| compound | space group | system | lab value | method | remark | result |
|---|---|---|---|---|---|---|
| RuCrCN | P6₃mc | - | - | DFT (r2SCAN) | - | volume 9.2 Å³ per atom |
| Cu₂WS₂Se₂ | - | atomically thin sheet | - | PW91 | doubtful | ionization energy 5.49 eV |
| HfZrN | Cmmm | - | - | DFT (PBE) | - | volume 15.8 Å³ per atom |
| D023 ZrAl₃ | I4/mmm | under an applied pressure of 5 GPa | ZrAl3 (I4/mmm) at ambient pressure: volume = 17.28 Å³/atom (diffraction) | EAM (force field) | - | volume 17.4 Å³ per atom |
| 2H-SiGe | - | -2.4% (0001) biaxial strain | - | GFN1-xTB (tight binding) | - | lowest optical phonon at the zone centre (negative if imaginary) 59.90 cm⁻¹ |
| WGeSi | Cm | - | - | DFT (PBE) | - | shortest distance from W to its first shell of neighbours 2.612 Å; longest distance from W to its first shell of neighbours 2.794 Å |
| YAlO3 | R-3c | - | YAlO3 (orthorhombic, Pnma): density = 5.35 g/cm³ (single crystal, undoped) | DFT (PBEsol) | - | density 5.417 g/cm³; mean distance to the nearest neighbour 1.956 Å; lattice constant a 5.257 Å; lattice constant c 12.60 Å; mean distance from the Al site to its 6 nearest neighbours 1.888 Å |
| GaAlO₃ | P2₁ | - | - | DFT (PBE) | - | volume 14.1 Å³ per atom |
| HfZr₃O₈ | Pmmm | - | - | DFT (PBEsol) | - | formation energy -3.48 eV per atom |
| Ti₂CdPb | Pmmm | +1.5% (001) biaxial strain | - | DFT (PBE) | - | density of states within about 0.2 eV of the Fermi level 0.884 states/eV per atom; mean Fermi velocity 3.057 10⁵ m/s; energy relative to the unstrained cell 4.561 meV/atom; mean in-plane stress, positive in tension 2.423 GPa |
| MnFeNi₆ | P4/mmm | - | - | MEAM (force field) | - | bulk modulus 180 GPa |
| gray selenium (Se) | - | - | volume = 27.10 Å³/atom (diffraction) | vdW-DF-cx | - | volume 24.2 Å³ per atom |
| ScLaO₃ | C2/c | - | - | MACE-MPA-0 (machine-learned potential) | - | formation energy -3.67 eV per atom |
| SiC2 | P-3m1 | +0.5% biaxial strain in the (0001) plane | - | PET-OMAD-S (machine-learned potential) | - | lowest optical phonon at the zone centre (negative if imaginary) 185.8 cm⁻¹ |
| Mg₃CdO₄ | Pm3̄m | - | - | LAK | - | volume 10.8 Å³ per atom |
| Sr2TiMnO6 | Fm-3m | -1.2% biaxial strain in the (001) plane | - | DFT (LDA) | doubtful: the cell may not be fully relaxed | hole mass (harmonic mean over directions) 2.613 m_e; energy relative to the unstrained cell 4.618 meV/atom; mean in-plane stress, positive in tension -5.415 GPa |
| YLaSiGeO₇ | P1 | under biaxial strain of +3.6% in the (010) plane, other dimensions fixed | - | DFT (PBEsol) | doubtful | hole mass (harmonic mean over directions) 2.661 m_e |
| TaPtS₃Se | - | atomically thin sheet, biaxial in-plane strain ε = +1% | - | DFT (PBEsol) | - | mean distance to the nearest neighbour 2.421 Å; height between the outermost atoms 3.200 Å; shortest distance from Ta to its first shell of neighbours 2.330 Å; longest distance from Ta to its first shell of neighbours 3.011 Å |
| Cu6GaSn | Pmm2 | -1.6% biaxial strain in the (001) plane | - | DFT (PBEsol) | - | lattice constant a 4.172 Å; lattice constant b 5.254 Å; lattice constant c 4.663 Å; density 9.254 g/cm³; mean distance to the nearest neighbour 2.543 Å; shortest distance from Sn to its first shell of neighbours 2.627 Å |
| AgCuCoSn | F-43m | at 10 GPa | - | WC | doubtful | largest spin moment on one atom 0.000 μB |
| TaMoIr₃Co₃ | Amm2 | -1.5% (010) biaxial strain | - | DFT (PBEsol) | - | lattice constant a 4.197 Å; lattice constant b 5.434 Å; lattice constant c 9.015 Å; density 16.64 g/cm³; mean distance to the nearest neighbour 2.536 Å; shortest distance from Co to its first shell of neighbours 2.493 Å |
| Co2Al13Cd | Amm2 | +1% biaxial strain in the (001) plane | - | DFT (PBE) | - | density of states within about 0.4 eV of the Fermi level 0.452 states/eV per atom; energy relative to the unstrained cell 1.638 meV/atom; mean in-plane stress, positive in tension 1.271 GPa |
| C15 HfMo₂ | - | - | volume = 17.97 Å³/atom (diffraction) | DFT (r2SCAN) | - | volume 17.9 Å³ per atom |
| CsK₃Cl₄ | R3̄m | uniaxially strained by -2.4% along [112̄0] | - | DFT (PBE) | - | hole mass (harmonic mean over directions) 1.874 m_e; energy relative to the unstrained cell 1.232 meV/atom; uniaxial stress, positive in tension -0.422 GPa |